First-principles data

Crystal, Space group, Functional, Bulk modulus [GPa], lab value
ordered Ge₁.₅Sn₀.₅SiN₄, Pm, PET-MAD-S 1.6 (machine-learned potential), 168, -
KNa4Ba, P-6m2, DFT-PBEsol, 8, -
Ni₂CuZn₃, P4/mmm, DFT-PBEsol, 157, -
ordered GaAs₀.₇₅P₀.₂₅, P4̄3m, MACE-MPA-0 (machine-learned potential), 71, -
ordered Hf₁.₅Zr₁.₅N₄, R3̄m, PET-OMat-S (machine-learned potential), 200, -
Sc3Ga2N5, C2/m, DFT-PBEsol, 212, -
Li4CuAgAu2O4, Fmm2, SevenNet-0 (machine-learned potential), 61, -
DyLaRu₆B₄, P6/mmm, MACE-MPA-0 (machine-learned potential), 182, -
Mg₂BiSb₃O₁₂, Cmm2, DFT-PBEsol, 162, -
Ni₂Au, C2/m, EAM (force field), 130, -
In5P2As3, R3m, PET-MAD-S 1.6+D3(BJ) (machine-learned potential), 61, -
Al₂InGa₃Sb₆, Cm, PET-MAD-S 1.6+D3(BJ) (machine-learned potential), 50, -
Cd₃SSeTe, Imm2, PET-OMAD-S (machine-learned potential), 49, -
TiSnO₄, I4̄m2, rigid-ion Morse (force field), 178, -
ordered NbAl₀.₅Ga₂.₅, Cmmm, MACE-MPA-0 (machine-learned potential), 146, -
ordered Ge₁.₅Si₁.₅N₄, P31c, DFT-PBEsol, 201, -
ordered In₀.₅Al₀.₅P₀.₅Sb₀.₅, P3m1, PET-OMat-S (machine-learned potential), 52, -
HfNbS₄, P2/m, rev-vdW-DF2, 47, -
TaIrCo₂, P4/mmm, PET-OMat-S (machine-learned potential), 257, -
WMo₂S₃Se₃, Cm, SevenNet-l3i5+D3(BJ) (machine-learned potential), 62, -
TiTaGe2Si2, F222, PET-OMat-S (machine-learned potential), 143, -
MnCoPdNi, Pmmm, DFT-PBE, 152, -
ordered Al₀.₅Ga₀.₅As, P4/mmm, GFN1-xTB (tight binding), 78, -
rock-salt AlAs, -, DFT-r2SCAN, 91, "AlAs (zincblende, F-43m): bulk modulus = 77 GPa"
TaMoN2, Imm2, MACE-MPA-0 (machine-learned potential), 393, -
In5GaAl2P8, Amm2, PET-OMat-S (machine-learned potential), 66, -
ordered Nb₄NiSn₀.₅Si₀.₅, P422, SevenNet-0 (machine-learned potential), 195, -
chernovite (YAsO₄), -, DFT (LDA), 148, "bulk modulus = 142 GPa (zircon, powder, 300 K, high-pressure XRD)"
Ga₂Sc₂P₃N, I4/mmm, MACE-MPA-0 (machine-learned potential), 99, -
PdPtGe, Pm, PET-OMat-S (machine-learned potential), 165, -
HfSiC₂, P3m1, PET-OMAD-S (machine-learned potential), 169, -
ordered Sn₀.₅Si₀.₂₅Ge₀.₂₅O₂, Pmmm, SevenNet-0 (machine-learned potential), 205, -